Q: What does HISS give for the Ca$_2$SnTe$_3$ (11-20) surface (space group P-3m1, #164) (t$_{film}$ = 6.7 Å)?
A: The calculated minimum direct energy gap is 0.650 eV.

Task: estimate the HISS result for the NaBH$_3$ (110) surface (space group P-1, #2) (t$_{film}$ = 11.2 Å).
Answer: calculated minimum direct energy gap 6.048 eV

Task: estimate the SCAN+rVV10 result for CsRb$_4$Br$_5$ (space group Immm, #71).
Answer: calculated minimum direct energy gap 4.678 eV

Q: What does HISS give for the PbHg$_4$Se$_5$ (100) surface (space group Imm2, #44) (t$_{film}$ = 8.8 Å)?
A: The calculated minimum direct energy gap is 1.753 eV.

Task: estimate the r2SCAN+D3(BJ) result for the Ca$_2$Zn$_2$SiGe (11-20) surface (space group P-6m2, #187) (t$_{film}$ = 4.2 Å) (remark: doubtful: the gap is so narrow that the bands may be crossed or inverted).
Answer: calculated minimum direct energy gap 0.088 eV

Q: What does HISS give for the (010) surface of Pb3CdSeTe3 (space group Cm) (6.6 Å film)?
A: The calculated minimum direct energy gap is 1.136 eV.

Q: What does HSE12 give for Pb$_2$SeTe (space group P4/nmm, #129)?
A: The calculated minimum direct energy gap is 0.964 eV.
When PbSe0.5Te0.5 (alloy, Fm-3m) is measured, the band gap is 0.3 eV (300 K, optical gap).

Q: What does hybrid DFT (HSE06) give for the Ag$_4$TeO$_5$ (001) surface (space group I4/m, #87) (t$_{film}$ = 7.8 Å)?
A: The calculated minimum direct energy gap is 1.576 eV.

Task: estimate the hybrid DFT (HSE06) result for MgCd2HgTe4 (space group P3m1).
Answer: calculated minimum direct energy gap 1.121 eV and hole effective mass m$_h$* harmonically averaged over directions 0.226 m0

Q: What does hybrid DFT (HSE06) give for the Hg$_2$Zn$_3$S$_4$Se (010) surface (space group Cm, #8) (t$_{film}$ = 7.9 Å)?
A: The calculated minimum direct energy gap is 2.425 eV.

Q: What does TASK give for the (100) surface of Mg3Hf2TiN6 (space group C2/m) (13.2 Å film)?
A: The calculated minimum direct energy gap is 1.685 eV.

Task: estimate the hybrid DFT (HSE06) result for InGaAsSb (space group P2221).
Answer: calculated minimum direct energy gap 0.167 eV

Task: estimate the vdW-DF2 result for the (010) surface of Na3Sr2CaSb2Bi (space group Amm2) (13.9 Å film).
Answer: calculated minimum direct energy gap 0.242 eV

Task: estimate the DFT (r2SCAN) result for the CaSe$_2$O$_5$ (001) surface (space group C2/c, #15) (t$_{film}$ = 10.7 Å).
Answer: calculated minimum direct energy gap 3.793 eV

Q: What does hybrid DFT (HSE06) give for the Rb$_2$NiH$_4$ (100) surface (space group I4/mmm, #139) (t$_{film}$ = 5.9 Å)?
A: The calculated minimum direct energy gap is 3.171 eV.

Task: estimate the HISS result for the MgIn$_2$Po$_4$ (101) surface (space group I-42m, #121) (t$_{film}$ = 17.1 Å).
Answer: calculated minimum direct energy gap 1.095 eV

Task: estimate the hybrid DFT (HSE06) result for the TeSe (100) surface (space group P2$_1$2$_1$2$_1$, #19) (t$_{film}$ = 9.5 Å).
Answer: calculated minimum direct energy gap 1.048 eV
When bulk Se0.5Te0.5 (alloy, P3121) is measured, the optical gap is 0.75 eV (approximate, nominal composition, optical absorption).

Task: estimate the hybrid DFT (HSE06) result for the ZnInAsTe (11-20) surface (space group R3m, #160) (t$_{film}$ = 10.7 Å).
Answer: calculated minimum direct energy gap 1.492 eV

Q: What does hybrid DFT (HSE06) give for the RaWF$_6$ (11-20) surface (space group R-3m, #166) (t$_{film}$ = 7.6 Å)?
A: The calculated minimum direct energy gap is 1.568 eV.

Q: What does hybrid DFT (HSE06) give for LiAuP$_2$ (space group C2/m, #12)?
A: The calculated minimum direct energy gap is 2.106 eV.

Q: What does HISS give for the La$_2$LuScO$_6$ (11-20) surface (space group P-6m2, #187) (t$_{film}$ = 5.6 Å)?
A: The calculated minimum direct energy gap is 4.556 eV.

Task: estimate the DFT (r2SCAN) result for the In$_2$Al$_2$N$_3$P (11-20) surface (space group P3m1, #156) (t$_{film}$ = 6.8 Å).
Answer: calculated minimum direct energy gap 1.062 eV

Task: estimate the WC result for the PdAgO$_2$ (100) surface (space group C2/m, #12) (t$_{film}$ = 5.7 Å).
Answer: calculated minimum direct energy gap 0.555 eV

Task: estimate the HISS result for Cs2TeI4 (space group I4/mmm).
Answer: calculated minimum direct energy gap 2.859 eV and hole effective mass m$_h$* harmonically averaged over directions 4.924 m0

Q: What does DFT (r2SCAN) give for In5P4Sb (space group Cm)?
A: The calculated minimum direct energy gap is 0.426 eV.

Task: estimate the HSEsol+SOC result for the CdTe (100) surface (space group Pmmn, #59) (t$_{film}$ = 11.5 Å).
Answer: calculated minimum direct energy gap 1.880 eV
Experiment gives bulk CdTe (F-43m) a band gap of 1.45 eV (bulk).

Q: What does hybrid DFT (HSE06) give for the InAl$_2$NAs$_2$ (11-20) surface (space group P3m1, #156) (t$_{film}$ = 7.7 Å)?
A: The calculated minimum direct energy gap is 1.662 eV.

Q: What does HSE12s give for the BaZrN$_2$ (100) surface (space group P4/nmm, #129) (t$_{film}$ = 4.1 Å)?
A: The calculated minimum direct energy gap is 2.394 eV.
In experiments on bulk BaZrN2 (P4/nmm), the smallest direct gap is 1.99 eV (298 K, diffuse reflectance).

Q: What does r2SCAN+SOC give for the GaAl$_2$As$_3$ (100) surface (space group Pmn2$_1$, #31) (t$_{film}$ = 6.0 Å)?
A: The calculated minimum direct energy gap is 0.949 eV.

Q: What does DFT-PBEsol give for OsTlO$_3$ (space group R-3, #148) (remark: doubtful: the gap is so narrow that the bands may be crossed or inverted)?
A: The calculated minimum direct energy gap is 0.206 eV.

Task: estimate the hybrid DFT (HSE06) result for the scheelite-type ScVO$_4$ (001) surface (space group I4$_1$/a, #88) (t$_{film}$ = 5.3 Å).
Answer: calculated minimum direct energy gap 4.722 eV
Experimentally, bulk ScVO4 (I41/amd) has an optical gap of 3.49 eV (77 K, lowest band of the luminescence excitation spectrum).

Task: estimate the hybrid DFT (HSE06) result for the Ba$_2$AgAuAs$_2$ (11-20) surface (space group P-6m2, #187) (t$_{film}$ = 9.1 Å).
Answer: calculated minimum direct energy gap 0.928 eV